DFT results

Task: estimate the r²SCAN result for CeAuCd (space group P-62m).
Answer: V_zz at the Cd nucleus -0.82 ×10²¹ V/m² and asymmetry parameter of the electric field gradient at Cd 0.49

Q: What does r²SCAN give for MgAl2GeN4 (space group I-42m) (remark: signs depend on the cell's orientation)?
A: The r63^ion is -0.85 pm/V and the r41^ion is -0.70 pm/V.

Q: What does r2SCAN+rVV10 give for PuNI (space group P4/nmm)?
A: The I 5p PDOS per atom integrated over occupied states is 5.1 and the iodine 5p band centre (filled states only, valence band top at zero) is -2.98 eV.

Q: What does r2SCAN + SOC give for Ba3AsN (space group C2/m)?
A: The undoped Seebeck coefficient along the third-best conducting direction at 600 K is -5 μV/K.

Task: estimate the HSE06 + SOC result for holes in La3AgO6 (space group P2/m).
Answer: Seebeck coefficient at 900 K and a carrier concentration of 1e+18 cm⁻³ 814 μV/K, Seebeck coefficient at 900 K and a carrier concentration of 1e+19 cm⁻³ 615 μV/K, Seebeck coefficient at 900 K and a carrier concentration of 1e+20 cm⁻³ 418 μV/K and Seebeck coefficient at 900 K and a carrier concentration of 1e+21 cm⁻³ 227 μV/K

Task: estimate the r²SCAN result for Ni2GeP (space group Pbcm).
Answer: hyperbolic window width 0.00 eV

Task: estimate the r2SCAN+rVV10 result for Ag2CdSiTe3Se (space group Cm).
Answer: rms vibrational amplitude of Si in the a direction at 298 K 0.114 angstrom, rms displacement of Si along the b axis at 298 K 0.114 angstrom, rms displacement of Si along c at 298 K 0.114 angstrom, rms vibrational amplitude of Te in the a direction at 298 K 0.154 angstrom, rms displacement of Te along the b axis at 298 K 0.140 angstrom and rms displacement of Te along c at 298 K 0.145 angstrom

Q: What does r²SCAN give for La3FeSn (space group P4mm)?
A: The modulus of rigidity (G) is 26.7 GPa and the Ranganathan–Ostoja-Starzewski anisotropy index is 0.36.

Task: estimate the r²SCAN result for NiIr3 (space group Pmmm).
Answer: mean combined spin moment of each Ni atom and the polarization it induces 0.63 μ_B

Task: estimate the r2SCAN + SOC result for Na3InCr2Se6 (space group C2/m).
Answer: μ_orb of Cr (spins ∥ [1 0 −0.04]) -0.002 μ_B and orbital magnetic moment of chromium with spins along the b axis -0.002 μ_B

Q: What does r²SCAN give for the 193Ir Mössbauer spectrum of SrIrGe2Si (space group I4mm)?
A: The quadrupole splitting ΔE_Q of Ir is -0.53 mm/s, the V_zz at the Ir nucleus is -3.42 ×10²¹ V/m² and the asymmetry parameter of the electric field gradient at Ir is 0.00.

Task: estimate the r2SCAN+U result for TiV3O8 (space group P1).
Answer: rms vibrational amplitude of O in the a direction at 298 K 0.084 angstrom, rms displacement of O along the b axis at 298 K 0.081 angstrom and rms displacement of O along c at 298 K 0.080 angstrom

Task: estimate the r2SCAN with HSE06 band edges result for O vacancy in CaCrO4 (space group I41/amd) (in the growth that favours it most) (remark: further charges may be stable).
Answer: defect formation energy E^f for a mid-gap Fermi level 1.31 eV

Task: estimate the HSE06 + SOC result for electrons in beta-sodium disulfide (space group P63/mmc).
Answer: maximum power factor per unit relaxation time (PF/τ) at 900 K 15 ×10¹⁰ W/(m K² s)

Task: estimate the r²SCAN result for Zn4B6O13 (space group I-43m) (at T = 300 K).
Answer: cubic-to-harmonic force ratio in percent at classical thermal displacements 11, % of heat-carrying phonon scattering from 4ph processes 5 and tunnelling contribution as a percentage of thermal conductivity 2

Task: estimate the r²SCAN result for HfCoAl (space group P-62m).
Answer: T_CW 203 K

Q: What does PBE0 give for monoclinic perovskite bismuth manganite (space group C2/c)?
A: The calculated smallest direct gap is 2.98 eV.
As measured, it has a band gap of 0.9 eV (monoclinic distorted perovskite, powder, soft X-ray emission and absorption).

Q: What does r²SCAN give for BiCu3Cr4O12 (space group Im-3)?
A: The quadratic spin-wave dispersion coefficient is 598 meV Å² and the exchange stiffness constant is 7.4 pJ/m.

Q: What does r²SCAN give for the 197Au Mössbauer spectrum of LaAuSi (space group P63/mmc)?
A: The quadrupole splitting ΔE_Q of Au is 4.99 mm/s, the V_zz at the Au nucleus is 47.0 ×10²¹ V/m² and the asymmetry parameter of the electric field gradient at Au is 0.00.

Q: What does r2SCAN+rVV10 give for Sn(100) on Sr-terminated cubic perovskite-type SrMoO3(001)?
A: The equilibrium interface separation d_eq is 3.09 angstrom.

Q: What does r²SCAN give for Mg2Ir2Zn (space group P4/mbm)?
A: The V_zz at the Ir nucleus is -9.65 ×10²¹ V/m² and the asymmetry parameter of the electric field gradient at Ir is 0.37.

Q: What does r2SCAN+rVV10 give for La4SbAs2 (space group Cmcm)?
A: The hull distance is 47 meV/atom, the cohesive energy per atom is 5.16 eV per atom, the DOS at the Fermi level is 0.65 per eV per atom, the bare electronic specific heat coefficient γ is 10.71 mJ/(mol K²) and the formation enthalpy with spin-orbit coupling is -1.472 eV per atom.

Q: What does r2SCAN + SOC give for NiRuRh2 (space group P4/mmm)?
A: The magnetic anisotropy energy density is -0.23 MJ/m³ and the magnetic anisotropy energy (MAE) is -0.073 meV per magnetic atom.

Q: What does r²SCAN give for Na3PaSn2S6 (space group C2/m)?
A: The phonon free energy F_ph(200 K) is 1 meV/atom.

Q: What does HSE06 + SOC give for holes in indium(III) chloride (space group C2/m)?
A: The Seebeck coefficient at 300 K and a carrier concentration of 1e+18 cm⁻³ is 754 μV/K, the Seebeck coefficient at 300 K and a carrier concentration of 1e+19 cm⁻³ is 556 μV/K, the Seebeck coefficient at 300 K and a carrier concentration of 1e+20 cm⁻³ is 359 μV/K and the Seebeck coefficient at 300 K and a carrier concentration of 1e+21 cm⁻³ is 174 μV/K.

Q: What does r2SCAN+U+rVV10 give for TlAuVCl6 (space group P1)?
A: The V_zz at the Au nucleus is -36.3 ×10²¹ V/m², the asymmetry parameter of the electric field gradient at Au is 0.30, the unsigned quadrupole coupling constant (QCC) of Au is 480 MHz and the highest nuclear quadrupole resonance frequency of gold is 243 MHz.

Task: estimate the r2SCAN + SOC result for Ni2Pd8Ag (space group C2/m).
Answer: magnetic anisotropy energy density 0.45 MJ/m³, magnetic anisotropy energy (MAE) 0.23 meV per magnetic atom, magnetocrystalline anisotropy field μ₀H_A 3.5 T, magnetic hardness parameter √(K/(μ₀M_s²)) 2.31 and theoretical maximum energy product 21 kJ/m³

Task: estimate the r²SCAN result for Eu2Ni2Br (space group P-6m2).
Answer: Drude plasma energy ħΩ_p 2.50 eV, Fermi-surface rms average of v_F 3.61 ×10⁵ m/s, product of electrical resistivity ρ and carrier mean free path λ 34.8 ×10⁻¹⁶ Ω m², minimum plasma energy ħω_p 0.78 eV, largest intraband plasma frequency 3.02 eV and electrical resistivity times electron mean free path (ρ·λ) for transport along the best axis 24.2 ×10⁻¹⁶ Ω m²

Task: estimate the r2SCAN + SOC result for holes in Bi14Mo5O36 (space group C2) (remark: The holes are so heavy that they may hop rather than move in bands, which the calculation assumes).
Answer: maximum power factor per unit relaxation time (PF/τ) at 600 K 4.0 ×10¹⁰ W/(m K² s) and maximum power factor per unit relaxation time (PF/τ) at 900 K 4.9 ×10¹⁰ W/(m K² s)

Q: What does r2SCAN + SOC give for Zr2Cr3Mn (space group C2/m)?
A: The magnetic anisotropy energy density is 0.12 MJ/m³ and the magnetic anisotropy energy (MAE) is 0.019 meV per magnetic atom.

Q: What does r2SCAN with HSE06 band edges give for La on Hg's site in Hg2(AsO4)F (space group C2/c) (site 8f at 0.05 0.25 0.49, in equilibrium with the phases into which the crystal would decompose) (remark: further charges may be stable)?
A: The E_form at the VBM (q = +1) is -0.40 eV.

Task: estimate the r2SCAN+rVV10 result for ZnSbN (space group Cm).
Answer: visible transmittance T_vis at a film thickness of 10 nm 60 %